{"formula": "Ta₃SbSe₁₀", "sg": "P4mm, No. 99", "xc": "DFT (PBE)", "volume [A^3/atom]": 44.4}
{"formula": "potassium silver iron fluoride K₂AgFeF₆", "sg": "Fm-3m, No. 225", "xc": "DFT (PBEsol)", "remark": "not the ground state", "maximum site-projected spin moment [μ_B]": 4.136}
{"formula": "Pb6OTe5", "sg": "C2/m", "xc": "HSE06@PBE", "calculated band gap [eV]": 0.96}
{"formula": "yttrium scandium aluminum nitride YScAlN₃", "sg": "P3m1, No. 156", "xc": "PET-OMat-S (machine-learned potential)", "volume [A^3/atom]": 11.5}
{"formula": "RbSbF₆", "sg": "R-3, No. 148", "case": "(10-10)-plane biaxial strain: +2.4%, cell clamped out of plane", "xc": "DFT (PBEsol)", "effective mass of electrons [m₀]": 0.87}
{"formula": "ordered Hf₀.₂₅Ti₀.₇₅N", "sg": "Cmmm, No. 65", "xc": "MACE-MPA-0 (machine-learned potential)", "volume [A^3/atom]": 10.2}
{"formula": "Sb₂Sr₂CdFe₂O₈", "sg": "I4/mmm, No. 139", "xc": "optB86b-vdW+U", "remark": "doubtful: the average over energy may be far from the value at the Fermi level itself, and can even change the other way", "mean density of states in a window of roughly ±0.4 eV centred on EF [states/eV per atom]": 0.099, "spin polarization near the Fermi level [%]": 26.10}
{"formula": "strontium zinc molybdenum oxide Sr₂ZnMoO₆", "sg": "Fm-3m, No. 225", "case": "+1% uniaxial strain parallel to [001]", "expt.": "unstrained Sr2ZnMoO6 (I4/m): volume = 12.46 Å³/atom (diffraction)", "xc": "DFT (PBE)", "volume [A^3/atom]": 12.9}
{"formula": "hafnium tin oxide HfSnO₄", "sg": "R-3m, No. 166", "xc": "DFT (PBE)", "calculated minimum direct band gap [eV]": 2.778}
{"formula": "indium gallium nitride InGa₅N₆", "sg": "P31m, No. 157", "case": "under biaxial strain of +1% in the (10-10) plane", "xc": "GFN1-xTB (tight binding)", "volume [A^3/atom]": 13.7}
{"formula": "rock-salt BaS", "sg": "Fm-3m", "case": "at 1.5 GPa", "expt.": "BaS (rock salt, Fm-3m) at ambient pressure: band gap = 3.78 eV (indirect)", "xc": "PBEsol0", "calculated band gap [eV]": 3.83}
{"formula": "ordered IrGe₀.₁₂₅Si₀.₈₇₅", "sg": "R3, No. 146", "xc": "DFT-LDA", "remark": "doubtful: it includes the strain energy of another functional's geometry", "heat of formation [eV/atom]": -0.58}
{"formula": "SnTiO₂Se", "sg": "Pmm2, No. 25", "xc": "DFT-LDA", "remark": "doubtful", "mass per unit volume [g cm⁻³]": 5.666, "mean nearest-neighbour (NN) spacing [Å]": 2.114, "a-axis lattice constant [Å]": 3.689, "length of lattice vector c [Å]": 4.381}
{"formula": "chromium zinc telluride CrZn₂Te₃", "sg": "Imm2, No. 44", "case": "P = 6 GPa", "xc": "WC", "magnetization M [μB per atom]": 0.67}
{"formula": "InYAs2N4", "sg": "P-4m2", "xc": "PET-OMAD-S (machine-learned potential)", "lowest optical phonon frequency at Γ (imaginary shown as negative) [cm-1]": -425.0}
{"formula": "wurtzite InP", "sg": "P63mc", "case": "at 1.5 GPa", "expt.": "InP (F-43m) at ambient pressure: volume = 25.27 Å³/atom (diffraction)", "xc": "GFN1-xTB (tight binding)", "volume [A^3/atom]": 26.2}
{"formula": "CoCu intermetallic", "sg": "P-6m2, No. 187", "case": "-1.6% uniaxial strain parallel to [11-20]", "xc": "PET-OMat-S (machine-learned potential)", "strain energy [meV per atom]": 2.041, "uniaxial stress σ (positive in tension) [GPa]": -3.661}
{"formula": "Nb₂W₂CN", "sg": "P4mm, No. 99", "xc": "PET-OMat-S (machine-learned potential)", "volume [A^3/atom]": 13.0}
{"formula": "monoclinic HfO₂", "sg": "P2₁/c, No. 14", "case": "-1% uniaxial strain parallel to [001]", "expt.": "HfO2 (P21/c): a = 5.117, b = 5.175, c = 5.291 Å (on the paper's own axes); unstrained HfO2 (monoclinic, baddeleyite type, P21/c): density = 10.108 g/cm³ (298 K, X-ray density)", "xc": "DFT (PBEsol)", "a-axis lattice constant [Å]": 5.076, "unit cell dimension b [Å]": 5.175, "length of lattice vector c [Å]": 5.193, "mass per unit volume [g cm⁻³]": 10.39, "mean nearest-neighbour (NN) spacing [Å]": 2.068, "minimum first-shell coordination distance d_min of Hf [Å]": 2.038}
{"formula": "B2 CoAl", "sg": "Pm-3m", "case": "at 6 GPa", "xc": "DFT (PBE)", "volume [A^3/atom]": 11.3}
{"formula": "wurtzite GaSb", "xc": "DFT (PBE)", "volume [A^3/atom]": 30.5}
{"formula": "ordered Sn₀.₂₅Ge₀.₇₅", "sg": "P3m1, No. 156", "case": "under biaxial strain of +0.5% in the (11-20) plane", "xc": "r2SCAN meta-GGA", "volume [A^3/atom]": 26.0}
{"formula": "titanium niobium aluminum carbide Ti₃Nb₃Al₂C₄", "sg": "P3m1, No. 156", "xc": "PET-OMat-S (machine-learned potential)", "heat of formation [eV/atom]": -0.69}
{"formula": "Zn2SnGeO6", "sg": "R3", "xc": "B3LYP", "calculated band gap [eV]": 3.23}